When beta-cristobalite-type GeO2 in I-42d, #122 (+3% equibiaxial strain in (001)) is calculated with GLLB-SC, the theoretical direct band gap is 7.062 eV. As measured, unstrained GeO2 (rutile, P42/mnm) has a band gap of 4.6 eV (single crystal, spectroscopic ellipsometry). When m-NbLaO4 is calculated with DD-PBE0, the theoretical direct band gap is 5.957 eV. When it is measured, the band gap is 4.35 eV (monoclinic fergusonite, powder, UV-vis diffuse reflectance). When trigonal Sn3TiS4Se4 in P3m1, #156 is calculated with DD-r2SCANH, the theoretical direct band gap is 0.992 eV. When InGa2N3 in I-4m2 (+3% uniaxial strain along [001]) is calculated with HSE06 hybrid DFT, the theoretical direct band gap is 1.696 eV. When BaCa2O3 in Immm is calculated with HSE06 hybrid DFT, the theoretical direct band gap is 4.232 eV. When KRb3Pt2H4 in P-4m2 is calculated with HSE06 hybrid DFT, the theoretical direct band gap is 2.841 eV. We ran rVV10 on Sr5SSe4 in I4/mmm and found that its theoretical direct band gap is 2.163 eV. When monoclinic Sc2Sr2O5 in C2/m, #12 is calculated with r2SCAN+D3(BJ), the theoretical direct band gap is 4.393 eV. When hexagonal YHBrI in P6_3mc, #186 (pressure: 3 GPa) is calculated with DD-PBE0, the theoretical direct band gap is 4.434 eV. When tetragonal InNaGeO4 in I-4, #82 is calculated with evGW0@PBEsol, the theoretical direct band gap is 5.085 eV. When ZnSiO3 ilmenite (-1.5% uniaxial deformation along [1-100]) is calculated with GLLB-SC, the theoretical direct band gap is 6.640 eV. When monoclinic HgAg2SiOTe3 in Cm, #8 is calculated with HSEsol+SOC, the theoretical direct band gap is 1.256 eV and the hole effective mass (harmonic mean over directions) is 0.414 m₀. We ran HSE06 hybrid DFT on rhombohedral ordered Sn0.5Ge0.5S0.5Te0.5 in R3m, #160 (remark: doubtful: the k-points may have missed a band edge, or a crossing of bands) and found that its theoretical direct band gap is 0.419 eV. We ran PBEsol+SOC on trigonal SnTiZrS6 in P3m1, #156 and found that its theoretical direct band gap is 0.504 eV. When monoclinic ordered Al0.5Ga0.5Te in Cm, #8 is calculated with HSE06+D3(BJ), the theoretical direct band gap is 1.924 eV. When orthorhombic SnHfO4 in Cmmm, #65 is calculated with WC, the theoretical direct band gap is 2.323 eV.